First-principles data

[DFT (PBEsol)] wurtzite AlP (remark: without LO-TO splitting): highest zone-center phonon = 433 cm-1
[TPSS] LuNbN2Br2, sheet (remark: doubtful): ionization potential = 6.71 eV
[PET-OMAD-S+D3(BJ) (machine-learned potential)] WMo3S8 (Pmm2) (remark: without LO-TO splitting): highest zone-center phonon = 469 cm-1
[DFT (PBE)] PtCo2Al6 (P4/mmm), at 4 GPa: lattice constant a = 4.147 Å, lattice constant c = 8.078 Å, density = 5.676 g/cm³, mean distance to the nearest neighbour = 2.451 Å
[DFT (PBE)] MgZn3B (P6/mmm), at 6 GPa: density of states within about 0.2 eV of the Fermi level = 0.310 states/eV per atom
[DFT (PBE)] Sr2PtPd3As4 (Cm), -2.4% equibiaxial strain in (001): volume = 20.2 Å³/atom
[HSE06@PBE] half-Heusler LiMgP (F-43m), +1% uniaxial deformation along [110], cell otherwise fixed: theoretical band gap = 2.18 eV [measured: unstrained LiMgP (F-43m): band gap 2.43 eV (optical)]
[DFT (PBEsol)] ordered In0.4Ga0.2Al0.4P (Cm): volume = 22.2 Å³/atom
[DFT (PBEsol)] CoNi2Cu2 (R-3m), -1.5% biaxial strain in the (0001) plane: density of states within about 0.2 eV of the Fermi level = 0.940 states/eV per atom, spin polarisation near the Fermi level = -63.48 %, largest spin moment on one atom = 1.632 μB, energy relative to the unstrained cell = 6.951 meV/atom, mean in-plane stress, positive in tension = -7.107 GPa
[DFT (PBEsol)] SmCuSn (P63mc): volume = 22.4 Å³/atom
[PBE+D3(BJ)] W2MoReS8 (P3m1), under uniaxial strain of +2.4% in the [11-20] direction: lattice constant a = 3.159 Å, lattice constant c = 23.93 Å, density = 7.181 g/cm³, mean distance to the nearest neighbour = 2.395 Å, shortest distance from W to its first shell of neighbours = 2.401 Å, longest distance from W to its first shell of neighbours = 2.420 Å
[MACE-MPA-0 (machine-learned potential)] Fe2GeO (Cmmm) (remark: doubtful: it relaxed to a cell whose proportions differ from the given one's by over 8%): volume = 15.8 Å³/atom
[MACE-MPA-0 (machine-learned potential)] Li2NbOsO6 (R-3) (remark: without LO-TO splitting): highest zone-center phonon = 775 cm-1
[DFT (PBE)] Tm6Ni13Cu4 (Im-3m): formation energy = -0.38 eV/atom
[DFT (PBEsol)] Cs3Rb5O4 (Cm), Cm order with 42% unlike pairs: volume = 32.4 Å³/atom
[r2SCAN+rVV10] CdSn5O6 (Cm): hole mass (harmonic mean over directions) = 0.967 m_e
[SevenNet-0 (machine-learned potential)] Sc4IrCuAl2 (R-3m): formation energy = -0.56 eV/atom
[rSCAN] Ta2NbSi6 (C222), in the Ta2NbGe6 lattice: density of states within about 0.2 eV of the Fermi level = 0.336 states/eV per atom
[PW91] Sn3S2Se4, sheet (remark: doubtful): electron affinity = 5.34 eV
[DFT (PBEsol)] In2AlP2As (Imm2), under uniaxial strain of -2% in the [010] direction: theoretical band gap = 0.97 eV
[WC] Ru6GeAs (R-3m): density of states within about 0.2 eV of the Fermi level = 1.159 states/eV per atom
[DFT (PBE)] Fe20Zn2AlC6 (Fm-3m): formation energy = 0.02 eV/atom
[PBE+D3(BJ)] WVS3Se (P3m1), under uniaxial strain of +1% in the [11-20] direction: volume = 17.7 Å³/atom
[DFT (PBEsol)] LaH3O3 (P63): lowest optical phonon at the zone centre (negative if imaginary) = 110.1 cm⁻¹, mean electronic relative permittivity = 3.536, long-wavelength refractive index (mean over directions) = 1.880, birefringence (extraordinary less ordinary index) = 0.064 [measured: LaH3O3 (P63/m): refractive index 1.76 (at 589 nm, only one index listed)]